Measurements on SiO2 (phase not stated) find a formation enthalpy of -911 kJ/mol (298 K, crystalline). When SiO2 (silicon(IV) oxide) [P1] is calculated with DFT-LDA (remark: doubtful: it includes the strain energy of another functional's geometry), the formation enthalpy is -2.99 eV atom⁻¹.

When Zn3Pb5O8 [Imm2] is calculated with vdW-DF-C09 (remark: doubtful: it relaxed to a cell whose proportions differ from the given one's by over 8%), the formation enthalpy is -1.20 eV atom⁻¹.

We ran GFN1-xTB (tight binding) on ordered NiSi0.75Ge0.25 [Pm] (ε_[100] = +1%, uniaxial) (remark: doubtful: it relaxed to a cell whose proportions differ from the given one's by over 8%) and found that its energy difference ΔE with respect to the unstrained lattice is 0.314 meV/atom and its axial stress under uniaxial loading (tensile positive) is 0.795 GPa.

As measured, unstrained BaCl2 (Fm-3m) has a volume of 32.95 Å³/atom (diffraction). We ran DFT-LDA on cubic barium dichloride [Fm-3m] (ε_[001] = -1.5%, uniaxial) and found that its volume per atom is 30.1 Å3/atom.

We ran DFT (PBEsol) on ordered W0.5Mo0.5O2 [Cmmm] and found that its mean density of states in a window of roughly ±0.2 eV centred on EF is 0.289 states/eV per atom.

When SnTe2 (tin ditelluride) [P-3m1] is calculated with DFT-LDA, the mean density of states in a window of roughly ±0.2 eV centred on EF is 0.529 states/eV per atom and the avg. Fermi velocity vF is 9.513 10⁵ m/s.

We ran r²SCAN+rVV10 on PtNiGeSi [Pm] and found that its mean density of states in a window of roughly ±0.2 eV centred on EF is 0.256 states/eV per atom.

When HfSnSi2O8 [I-4m2] is calculated with DFT (PBE), the Debye temperature derived from elastic moduli is 589.5 K.

When ordered W0.5Mo0.5O3 [Cmmm] is calculated with HSE06@PBE, the calculated minimum direct energy gap is 1.849 eV.

As measured, unstrained Pt3Ga (P4/mbm) has a volume of 14.76 Å³/atom (diffraction). When L12 Pt3Ga [Pm-3m] (-0.75% uniaxial strain along [111]) is calculated with DFT (PBEsol), the volume per atom is 14.7 Å3/atom.

When ScKH2F2 [R3m] is calculated with rev-vdW-DF2 (remark: doubtful), the mh* (harmonic average over directions) is 3.572 m0.

When ordered SnS1.5Se0.5 [P3m1] (biaxially strained by -1% in the (0001) plane) is calculated with PBE+D3(BJ), the out-of-plane strain normal to (0001) is 0.775 %.

Experimentally, Pb0.5Sr0.5TiO3 (alloy) has an optical gap of 3.55 eV (film). We ran DFT (PBE) on SrPbTi2O6 [P4/mmm] (+1.2% biaxial strain in the (001) plane) and found that its calculated energy band gap is 1.85 eV.

We ran DFT (PBEsol) on wurtzite gallium monophosphide (biaxially strained by +2% in the (10-10) plane) and found that its lowest zone-center optical phonon frequency (negative if imaginary) is 77.02 cm-1.

When Zn2HfSnO6 [R3] (biaxially strained by +0.8% in the (11-20) plane) is calculated with PBE0@PBE, the calculated energy band gap is 5.24 eV.

When SiGe2N4 [P2_1/m] (biaxially strained by +0.5% in the (001) plane) is calculated with DFT-LDA, the calculated energy band gap is 2.86 eV.